Calculated properties

OFR2 run on Y3C2 in R-3m finished: mean density of states in a window of roughly ±0.2 eV centred on EF = 0.330 states/eV per atom
PBEsol run on Sr2Ti2Sb2OF2 in I4/mmm, -1% biaxial strain in the (001) plane finished: volume = 19 Å3/atom
PBEsol run on In6AlGaPtO8 in F-43m finished: volume = 15 Å3/atom
vdW-DF-cx run on Ag2CuInS4 in Aem2 finished: calculated VBM–CBM gap = 0.0 eV
r2SCAN+SOC run on Mo4C3 in R-3m finished: volume = 11 Å3/atom
optB86b-vdW run on CoNi in P4/nmm finished: net spin moment = 1.1 μ_B/atom; vs measured: CoNi (alloy, Fm-3m): saturation moment per atom 1.235 μB (magnetic induction)
PBEsol+SOC run on Ru2Ir9Co in P4/mmm, P = 4.5 GPa finished: calculated VBM–CBM gap = 0.0 eV
vdW-DF-cx run on CdP2 in Pna21, at 3 GPa finished: electron band mass = 0.48 mₑ